Calculated properties

trigonal SrRuTeO₆ in P312 was studied in HSEsol, where its largest local spin magnetic moment μ_spin equals 1.561 μ_B. rhombohedral molybdenum trichloride in R3̄c was studied in GGA-PBEsol (remark: not the ground state; doubtful: two programs disagree under PBEsol), where its largest local spin magnetic moment μ_spin equals 2.166 μ_B. Within SCAN+rVV10, tetragonal Cs₂VF₄ in I4/mmm is found to have a largest local spin magnetic moment μ_spin of 2.673 μ_B. Experiment gives unstrained FeC2N2S2 (C2/m) an ordered moment of 4.95 μB (for Fe, 10 K, neutron powder diffraction). monoclinic FeC₂N₂S₂ in C2/m ([100] axis strained uniaxially by +0.75%) was studied in r²SCAN (remark: not the ground state), where its largest local spin magnetic moment μ_spin equals 3.397 μ_B. rhombohedral Ba₂OsBiO₆ in R3̄ ([11̄00] axis strained uniaxially by +1.5%) was studied in GGA-PBEsol (remark: not the ground state), where its largest local spin magnetic moment μ_spin equals 1.499 μ_B, its elastic strain energy equals 0.549 meV per atom and its longitudinal stress in uniaxial tension (+) or compression (−) equals 1.381 GPa. rhombohedral LiRuCl₆ in R3̄ was studied in M11 (remark: not the ground state), where its largest local spin magnetic moment μ_spin equals 2.547 μ_B. tetragonal Fr₂MoOCl₅ in I4mm was studied in PBEsol+U, where its largest local spin magnetic moment μ_spin equals 0.960 μ_B. Within GGA-PBEsol, tetragonal Mn₄Pd₃Cu in P4/mmm (remark: not the ground state) is found to have a largest local spin magnetic moment μ_spin of 3.950 μ_B.